SevenNet-0 (machine-learned potential) gives B₃PSb₂ in P3m1 (ε_biax = +1% in the (0001) plane) a volume of 17 Å³/atom.
LDA gives ScTiN2 in P4/mmm a volume of 10 Å³/atom.
PW91 predicts that MgHgSe2 in P3m1 (-0.75% uniaxial strain along [1-100]) has a volume of 29 Å³/atom.
GGA-PBEsol predicts that BaZrAl₆ in P4/mmm has a volume of 20 Å³/atom.
optB88-vdW gives rocksalt KBr in Fm-3m a volume of 35 Å³/atom. Experiment gives KBr (Fm-3m) a volume of 35.94 Å³/atom (diffraction).
rev-vdW-DF2 predicts that 2H-WTe₂ has a volume of 25 Å³/atom.
GGA-PBE predicts that rhombohedral BaTiO3 in R3m (+1% uniaxial strain along [0001]) has a volume of 14 Å³/atom. Experiment gives unstrained BaTiO3 (R3m) a volume of 12.84 Å³/atom (diffraction).
PET-OMAD-S+D3(BJ) (machine-learned potential) predicts that ordered W₀.₅Mo₀.₅S₀.₂₅Se₁.₇₅ in P3m1 has a volume of 18 Å³/atom.
GGA-PBE gives PbSi3C2Ge2 in Cmm2 (-2% uniaxial strain along [001]) a volume of 17 Å³/atom.
GGA-PBEsol gives LaCu in Pnma a volume of 23 Å³/atom.
PET-OMat-S (machine-learned potential) predicts that HfSi₂O₆ in C2 has a volume of 16 Å³/atom.
GGA-PBE predicts that Nb₂O₅ in P2/m has a volume of 14 Å³/atom. Experimentally, Nb2O5 (C2/c) has a volume of 11.91 Å³/atom (diffraction).
GGA-PBEsol predicts that Sc2GaAl2Sb5 in Cc has a volume of 31 Å³/atom.
Stillinger-Weber (force field) gives CdHgZn3S5 in R3m (-1.6% biaxial strain in the (0001) plane) a volume of 21 Å³/atom.
MACE-MPA-0 (machine-learned potential) predicts that WMo₇Ir₅Pt₃ in Pm has a volume of 15 Å³/atom.
MACE-MPA-0 (machine-learned potential) predicts that MgSnSTe in P4/mmm (at a pressure of 1.5 GPa) has a volume of 25 Å³/atom.